Simulation summary

As measured, Al2O3 (phase not stated) has a mean surface energy of 0.905 J/m² (polycrystal). Calculations on the (001) surface of theta-Al2O3 (16.4 Å thick film) with DFT (PBEsol) yield a surface formation energy of 1.7 J/m². Calculations on P substituting for Se (site 4 of 4) in Mo4S3Se4Te (space group Pm) (1 in 8) with r²SCAN+D3(BJ) yield a unit cell dimension a of 5.677 Å, a b of 3.282 Å, a c lattice constant of 12.71 Å, an avg. dopant–NN distance (3 neighbors) of 2.408 Å and a ΔV_atom/V_atom of -1.407 %. Calculations on the (100) surface of FeB-type TiSi (space group Pnma) (6.5 Å film) with DFT (PBE) (remark: doubtful: it includes the strain energy of another functional's geometry) yield a surface formation energy of 2.3 J/m². Calculations on Ga4InAlAs6 (space group C222, #21) with DFT (PBE) yield an average distance d_avg from Al to the 4 nearest atoms of 2.480 Å. With r2SCAN meta-GGA, we obtain for ordered Ta0.5Nb0.5P (space group Pc, #7) a mean atomic volume of 16 A^3/atom. Measurements on MoS2 (P63/mmc) find an electron affinity of 4 eV. Calculations on an ultrathin sheet of 3R-MoS2 (3-layer) with PBE+D3(BJ) (remark: doubtful) yield an electron affinity (EA) of 4.3 eV. With DFT (PBEsol), we obtain for a neutral vacant As site (VAs) in ilmenite-type LiAsO3 (pure-element reservoirs, 40-atom supercell) (remark: doubtful: it includes the strain energy of another functional's geometry) an energy of formation of 11.8 eV. Calculations on a thin (110)-oriented layer of InAs (~9 Å thick, outermost As replaced by N) with HSEsol yield a calculated electronic band gap of 0.2 eV. Calculations on the (110) surface of SnWS2Te2 (space group Imm2, #44) (16.1 Å thick film) with revPBE yield a work function Φ of 4.7 eV. With r²SCAN+D3(BJ), we obtain for GeSSe (space group P-3m1, #164) a DOS near E_F (about ±0.4 eV) of 0.145 states/eV per atom. Calculations on the (010) surface of Sb4Te5Se (space group Cm) (6.3 Å film) with r2SCAN meta-GGA (remark: doubtful: it includes the strain energy of another functional's geometry) yield a surface formation energy of 0.3 J/m². Calculations on the (110) surface of Zn6K2O7 (space group P4_2/mnm, #136) (7.7 Å thick film) with r2SCAN meta-GGA yield a surface formation energy of 1.1 J/m². Calculations on Cl substituting for S in 2H-WSSe (space group P63mc) (1 in 8) with PBE+D3(BJ) yield a calculated E_gap (HOMO-LUMO) of 0.000 eV. With DFT-LDA, we obtain for Si substituting for In (site 1 of 4) in In4AlSb5 (space group Cm) (1 in 12) (remark: doubtful: it includes the strain energy of another functional's geometry) an energy of substitution of 1.1 eV. In experiments on GeSe (Pnma), the band gap is 1.2 eV (optical). With PBE0@PBE, we obtain for orthorhombic GeSe a calculated electronic band gap of 1.7 eV. Calculations on Mo3Se5S (space group Cm) with GFN1-xTB (tight binding) (remark: doubtful: it relaxed to a cell whose proportions differ from the given one's by over 8%) yield a m_h* (harmonic average over directions) of 1.270 m_0, a G_VRH of 22.76 GPa, a Hill Young's modulus E_H of 58.61 GPa, a frequency of the highest optical mode at Γ in the computed cell of 331.6 cm⁻¹ and an excess enthalpy over a mechanical mixture of R3m MoSe2 and R3m MoS2 of -10.90 meV atom⁻¹. Calculations on the (11-20) surface of Al2NP (space group R-3m, #166) (6.3 Å thick film) with DFT-LDA yield a work function Φ of 4.6 eV. With LDA+SOC, we obtain for ordered W0.5Mo0.5Se2 (space group P-6m2, #187) a mean atomic volume of 19 A^3/atom. With GFN1-xTB (tight binding), we obtain for a neutral Nb antisite on the W site (NbW) in NbWS2Se2 (space group P-6m2, #187) (periodic cell with 24 atoms) a DOS near E_F (about ±0.4 eV) of 0.747 states/eV per atom. Calculations on an ultrathin sheet of NiPS3 with DFT (PBE) (remark: not the ground state) yield an electron affinity (EA) of 5.2 eV. With r2SCAN meta-GGA, we obtain for the (100) surface of WTaN2 (space group Imm2, #44) (7.3 Å thick film) a DOS near E_F (about ±0.2 eV) of 0.395 states/eV per atom. Calculations on a vanadium atom occupying a Ta lattice site in TaTiC2 (space group R-3m, #166) (substituted fraction x = 1/7) with PET-OMat-S (machine-learned potential) yield an energy of substitution of 0.7 eV. Calculations on Sn3In3Au3Pd5Cd (space group P3, #143) (middle dopant pair) with r2SCAN meta-GGA yield a d_min(Cd–Cd) of 4.483 Å. In the lab, GeO2 (P42/mnm) shows a volume of 9.22 Å³/atom (diffraction). Calculations on rutile GeO2 (space group P4_2/mnm, #136) with SevenNet-0+D3(BJ) (machine-learned potential) yield a mean atomic volume of 10 A^3/atom.